1. orthorhombic WTaN2 (Pmm2): DFT-PBE volume 10.6 Å³ per atom
2. tetragonal TaWO4 (P-421m): PET-OMat-S (machine-learned potential) (remark: doubtful: it relaxed to a cell whose proportions differ from the given one's by over 8%) volume 12.6 Å³ per atom
3. trigonal CoFe2Mn (P3m1): PET-OMat-S (machine-learned potential) volume 10.3 Å³ per atom
4. Ca5Co17Ge6Si2 (Amm2): DFT-PBE volume 15.1 Å³ per atom
5. B5N2P3 (Imm2): DFT-PBE volume 9.3 Å³ per atom
6. tetragonal Sn2CaO3 (P4/nmm): DFT (LDA) volume 15.9 Å³ per atom
7. rutile-type ZrO2 (P42/mnm), +1% biaxial strain in the (001) plane: DFT-PBEsol volume 12.9 Å³ per atom; vs observed: unstrained ZrO2 (P21/c): volume = 11.72 Å³/atom (diffraction)
8. cubic dimagnesium silicide: DFT-PBE volume 21.4 Å³ per atom; vs observed: volume = 21.22 Å³/atom (diffraction)
9. trigonal CdY2Se4 (P3m1), at 1.5 GPa: PET-MAD-S 1.6 (machine-learned potential) volume 32.7 Å³ per atom
10. Pt2Mo-type Ni2V, -2% uniaxial strain along [100]: DFT-PBEsol volume 10.9 Å³ per atom; vs observed: unstrained Ni2V (Immm): volume = 11.57 Å³/atom (diffraction)
11. Co4HfZrSi4 (Cmmm): DFT-PBE volume 13.4 Å³ per atom
12. trigonal NaAsSeTe (P3m1): DFT-PBEsol volume 33.0 Å³ per atom